{"compound": "rhombohedral Ti₂Fe₄InAs", "space_group": "R3̄m", "method": "MACE-MPA-0 (machine-learned potential)", "Hill-averaged shear modulus GH [GPa]": 72.25, "E_VRH [GPa]": 187.6, "C11 [GPa]": 259.7, "C12 [GPa]": 116.0, "C13 [GPa]": 93.27, "C33 [GPa]": 268.5}
{"compound": "monoclinic Sc₃AlN₄", "space_group": "Pm", "system": "constrained to the In₃AlN₄ lattice", "method": "PBEsol", "elastic-constant Debye temperature TD [K]": 578.4}
{"compound": "rhombohedral CdMg₄S₅", "space_group": "R3m", "method": "PBEsol", "frequency of the lowest Γ-point optical mode (negative values denote imaginary frequencies) [cm^-1]": 38.38}
{"compound": "tetragonal MgCd₂ZnSe₄", "space_group": "I4̄", "method": "PBE", "elastic-constant Debye temperature TD [K]": 212.9}
{"compound": "trigonal In₃AlGa₂P₆", "space_group": "P31m", "method": "PBEsol", "lattice parameter a [Å]": 6.912, "lattice constant c [Å]": 6.591, "mass per unit volume [g/cm³]": 4.242, "average nearest-neighbor distance ⟨dNN⟩ [Å]": 2.407, "min. Ga–1NN distance [Å]": 2.359, "longest Ga–X distance (X = first-shell neighbor) [Å]": 2.415}
{"compound": "In2GaAlO6", "space_group": "P-6m2", "method": "mBJ", "average electron effective mass [mₑ]": 0.35}
{"compound": "cubic Cs₂LiGaCl₆", "space_group": "Fm3̄m", "method": "HSE06", "calculated Eg [eV]": 4.03}
{"compound": "Pt4GeSi3", "space_group": "Pm", "method": "PET-OMAD-S (machine-learned potential)", "Hill-averaged shear modulus GH [GPa]": 59.33, "E_VRH [GPa]": 160.4}
{"compound": "Nb2WCN2", "space_group": "P3m1", "system": "-1.6% uniaxial strain along [0001]", "method": "revTPSS", "density of electronic states g(E) within roughly 0.2 eV on either side of the Fermi level [states/eV per atom]": 0.202}
{"compound": "orthorhombic BaPbTi₂O₆", "space_group": "Pmm2", "method": "PBE", "frequency of the lowest Γ-point optical mode (negative values denote imaginary frequencies) [cm^-1]": 68.66}
{"compound": "InGa3N2As2", "space_group": "Pm", "system": "+1% uniaxial strain along [010]", "method": "PBE", "density of electronic states g(E) within roughly 0.2 eV on either side of the Fermi level [states/eV per atom]": 0.127, "energy relative to the unstrained structure [meV atom⁻¹]": 0.550, "applied uniaxial stress (σ > 0 for tension) [GPa]": 0.956}
{"compound": "tetragonal NiCo₂PtAl₂", "space_group": "P4̄m2", "method": "EAM (force field)", "remark": "doubtful: it relaxed to a cell whose proportions differ from the given one's by over 8%", "frequency of the lowest Γ-point optical mode (negative values denote imaginary frequencies) [cm^-1]": -48.70}
{"compound": "PbSi3C3Sn", "space_group": "P3m1", "system": "+1.6% biaxial strain in the (0001) plane, other dimensions held", "method": "rev-vdW-DF2", "remark": "doubtful: the k-mesh, or the interpolation on it, may be too coarse", "density of electronic states g(E) within roughly 0.2 eV on either side of the Fermi level [states/eV per atom]": 0.247}
{"compound": "orthorhombic Dy₃Ni₂Cd₉", "space_group": "Immm", "method": "PBE", "lattice parameter a [Å]": 4.828, "unit cell dimension b [Å]": 10.38, "lattice constant c [Å]": 12.22}
{"compound": "TaNO", "space_group": "C2/m", "system": "+3% biaxial strain in the (001) plane", "method": "HSE06@PBE", "calculated Eg [eV]": 3.47, "experiment": "unstrained TaNO (C2/m): optical gap 2.15 eV (roughly, at an unstated temperature)"}
{"compound": "CuCo2P2I2", "space_group": "F-43m", "method": "PBE", "mass per unit volume [g/cm³]": 5.489, "average nearest-neighbor distance ⟨dNN⟩ [Å]": 2.352, "lattice parameter a [Å]": 10.64, "average of the 3 shortest interatomic distances from the Co site [Å]": 2.212}
{"compound": "hexagonal NaTaSeS", "space_group": "P6̄m2", "method": "LDA", "bulk modulus B0 [GPa]": 84}
{"compound": "trigonal Ga₄TeSe₂S", "space_group": "P3m1", "method": "PBE+D3(BJ)", "ΔEf [eV/atom]": -0.51}
{"compound": "tetragonal Bi₂PbSnO₆", "space_group": "P4/mmm", "method": "PBEsol", "V/N [Å3/atom]": 14.7}
{"compound": "trigonal NbMo₇N₈", "space_group": "P3m1", "method": "WC", "V/N [Å3/atom]": 10.1}
{"compound": "orthorhombic CaI₂", "space_group": "Pnnm", "method": "PBEsol", "frequency of the lowest Γ-point optical mode (negative values denote imaginary frequencies) [cm^-1]": 33.08, "average ε∞": 3.984, "orientationally averaged refractive index in the long-wavelength limit": 1.996, "experiment": "CaI2 (P-3m1): refractive index 1.8 (at 410 nm)"}
{"compound": "tetragonal ScCu₂", "space_group": "I4/mmm", "system": "at 5 GPa", "method": "RPBE", "remark": "without LO-TO splitting", "maximum zone-center phonon frequency (no LO-TO splitting) [cm^-1]": 275}
{"compound": "tetragonal TlInSe₂", "method": "r²SCAN", "remark": "without LO-TO splitting", "maximum zone-center phonon frequency (no LO-TO splitting) [cm^-1]": 232}
{"compound": "tetragonal Fe₉PtNi₂", "space_group": "P4/mmm", "system": "at 5 GPa", "method": "PBEsol", "lattice parameter a [Å]": 3.737, "lattice constant c [Å]": 9.613, "mass per unit volume [g/cm³]": 10.08, "average nearest-neighbor distance ⟨dNN⟩ [Å]": 2.438, "min. Fe–1NN distance [Å]": 2.410, "longest Fe–X distance (X = first-shell neighbor) [Å]": 3.281}
{"compound": "orthorhombic VSi₂", "space_group": "Fddd", "method": "PBE", "density of electronic states g(E) within roughly 0.2 eV on either side of the Fermi level [states/eV per atom]": 0.494}
{"compound": "rhombohedral DyZnPO", "space_group": "R3̄m", "method": "PBEsol", "mass per unit volume [g/cm³]": 7.098, "average nearest-neighbor distance ⟨dNN⟩ [Å]": 2.303, "lattice parameter a [Å]": 3.840, "lattice constant c [Å]": 30.20, "average of the 4 shortest interatomic distances from the Dy site [Å]": 2.275, "experiment": "a = 3.891 Å"}
{"compound": "Mn3NiN", "space_group": "P-4m2", "method": "AM05", "magnetic moment [μB/atom]": 0.00}
{"compound": "orthorhombic Pt₅NiSi₃", "space_group": "Amm2", "system": "biaxially strained by -1% in the (001) plane", "method": "PBEsol", "V/N [Å3/atom]": 13.9}
{"compound": "NbReS₄", "system": "free-standing 2D crystal, in-plane strain: +1.6%, biaxial", "method": "PBE", "ionisation energy [eV]": 5.62}
{"compound": "orthorhombic NbVO₄", "space_group": "Cmmm", "system": "biaxially strained by +2.25% in the (001) plane", "method": "PBEsol", "remark": "not the ground state; doubtful", "density of electronic states g(E) within roughly 0.4 eV on either side of the Fermi level [states/eV per atom]": 0.674}
{"compound": "4H-Ge", "space_group": "P6₃/mmc", "method": "Tersoff (force field)", "isotropic aggregate VS [km/s]": 3.301, "elastic-constant Debye temperature TD [K]": 383.4, "experiment": "Ge (Fd-3m): transverse speed of sound 3.26 km/s; Ge (phase not stated): Debye temperature 374 K (low temperature limit)"}
{"compound": "trigonal CdHgTe₂", "space_group": "P3m1", "system": "at 4 GPa", "method": "Stillinger-Weber (force field)", "frequency of the lowest Γ-point optical mode (negative values denote imaginary frequencies) [cm^-1]": 45.43}